{"compound": "Ti4PtZn", "space_group": "P4/mmm", "method": "LAK", "formation enthalpy [eV atom⁻¹]": -0.5}
{"compound": "Ti5Te", "space_group": "Cmmm", "system": "at 4 GPa", "method": "DFT-PBEsol", "theoretical band gap [eV]": 0.0}
{"compound": "PbS2", "space_group": "#58", "method": "DFT-HSE06", "maximum phonon frequency at Γ (simulation cell) [cm⁻¹]": 512.5}
{"compound": "KNaSb2O4", "space_group": "C2", "method": "DFT-PBEsol", "bulk elastic modulus [GPa]": 26}
{"compound": "Ag2SnS2Te", "space_group": "#36", "method": "DFT-PBEsol", "GH [GPa]": 13.45, "Hill-averaged Young's modulus [GPa]": 37.22, "maximum phonon frequency at Γ (simulation cell) [cm⁻¹]": 340.3, "isotropic Poisson ratio (VRH)": 0.384, "polycrystalline P-wave velocity [km/s]": 3.579, "transverse acoustic velocity vT in polycrystalline form [km/s]": 1.556}
{"compound": "MgNbZn2", "space_group": "#225", "method": "MACE-MPA-0 (machine-learned potential)", "mean atomic volume [Å3/atom]": 16}
{"compound": "MgZn2CdTe2Se2", "space_group": "#6", "method": "PBEsol+D3(BJ)", "mean atomic volume [Å3/atom]": 27}
{"compound": "CaPbSSe", "space_group": "R3m", "method": "DFT-r2SCAN", "mean atomic volume [Å3/atom]": 27}
{"compound": "In3Al2PSb4", "space_group": "#160", "method": "DFT-PBEsol", "remark": "without LO-TO splitting", "maximum zone-center phonon frequency (no LO-TO splitting) [cm⁻¹]": 409}
{"compound": "Y2RhAuAl4", "space_group": "Amm2", "method": "DFT-PBEsol", "remark": "without LO-TO splitting", "maximum zone-center phonon frequency (no LO-TO splitting) [cm⁻¹]": 366}
{"compound": "Li7TaO6", "space_group": "R3", "method": "r²SCAN+D3(BJ)", "remark": "doubtful: it includes the strain energy of another functional's geometry", "formation enthalpy [eV atom⁻¹]": -2.4}
{"compound": "Cs3Au2I", "space_group": "#71", "system": "-3% uniaxial deformation along [001], cell otherwise fixed", "method": "MN12-SX", "theoretical minimum direct band gap [eV]": 2.866}
{"compound": "VRhSn", "space_group": "#216", "method": "DFT-HSE06", "remark": "without LO-TO splitting", "maximum zone-center phonon frequency (no LO-TO splitting) [cm⁻¹]": 235}
{"compound": "SrZn2O3", "space_group": "#71", "method": "vdW-DF2", "hole conductivity effective mass (directional harmonic mean) [m0]": 1.152}
{"compound": "PdS2Cl2", "space_group": "#12", "method": "DFT (LDA)", "mean atomic volume [Å3/atom]": 19}
{"compound": "chalcopyrite CdGeP2", "space_group": "#122", "method": "DFT-r2SCAN", "mean atomic volume [Å3/atom]": 22, "experiment": "volume 22.15 Å³/atom (diffraction)"}
{"compound": "Ba2Zn2AsSbF2", "space_group": "#99", "method": "PET-MAD-S 1.6 (machine-learned potential)", "remark": "without LO-TO splitting", "maximum zone-center phonon frequency (no LO-TO splitting) [cm⁻¹]": 255}
{"compound": "ZnGaAlS4", "space_group": "#82", "method": "r²SCAN+D3(BJ)", "mean atomic volume [Å3/atom]": 21}
{"compound": "Mg2La3Sn", "space_group": "#65", "method": "PET-OMat-S (machine-learned potential)", "mean atomic volume [Å3/atom]": 31}
{"compound": "Al5P2As3", "space_group": "#119", "method": "DFT-r2SCAN", "transverse acoustic velocity vT in polycrystalline form [km/s]": 3.868, "Debye temperature from elastic wave velocities [K]": 457.5}
{"compound": "AgAl3P2Te2", "space_group": "P-4m2", "system": "on the lattice of AgAl3As2Te2", "method": "DFT-r2SCAN", "mean nearest-neighbour distance [angstrom]": 2.548, "mean distance between the phosphorus site and the 4 closest atoms [angstrom]": 2.454}
{"compound": "SrMgIn4Pd2", "space_group": "#71", "method": "optB86b-vdW", "DOS within ~0.2 eV of EF [states/eV per atom]": 0.399}
{"compound": "MgBePb2P4", "space_group": "#82", "method": "DFT (LDA)", "mean atomic volume [Å3/atom]": 23}
{"compound": "AuGeSiP3", "space_group": "#8", "method": "DFT (LDA)", "remark": "doubtful: it includes the strain energy of another functional's geometry", "formation enthalpy [eV atom⁻¹]": -0.1}
{"compound": "Al2B3N4P", "space_group": "#44", "method": "DFT-r2SCAN", "remark": "doubtful", "hole conductivity effective mass (directional harmonic mean) [m0]": 0.410}
{"compound": "Zr2Pd3Si", "space_group": "#166", "method": "DFT-r2SCAN", "DOS within ~0.2 eV of EF [states/eV per atom]": 1.343, "isotropically averaged Drude plasma energy [eV]": 3.078, "ab-plane unscreened plasma frequency [eV]": 3.111, "c-axis Drude plasma frequency [eV]": 3.012, "bulk resistivity × MFP, directional mean [10⁻¹⁶ Ω m²]": 12.16, "ρλ figure of merit for basal-plane transport [10⁻¹⁶ Ω m²]": 11.86}
{"compound": "AgCuF6", "space_group": "R-3", "system": "-1.2% biaxial strain in the (11-20) plane", "method": "DFT-PBEsol", "remark": "without LO-TO splitting", "maximum zone-center phonon frequency (no LO-TO splitting) [cm⁻¹]": 542}
{"compound": "CuSn2", "space_group": "#166", "system": "using the AuSn2 cell parameters", "method": "DFT-PBEsol", "mean nearest-neighbour distance [angstrom]": 2.751, "mean distance between the copper site and the 8 closest atoms [angstrom]": 2.894}
{"compound": "Li2Ca2Br3Cl3", "space_group": "#1", "method": "rev-vdW-DF2", "formation enthalpy [eV atom⁻¹]": -2.2}
{"compound": "MgZn4Se5", "space_group": "#119", "system": "using the MgZn4S5 cell parameters", "method": "SCAN", "theoretical band gap [eV]": 2.6}
{"compound": "CoNi2InSb", "space_group": "#156", "method": "DFT-PBEsol", "bulk resistivity at room temperature [μΩ·cm]": 16}
{"compound": "CaMgZn2In", "space_group": "#119", "method": "DFT-r2SCAN", "formation enthalpy [eV atom⁻¹]": -0.3}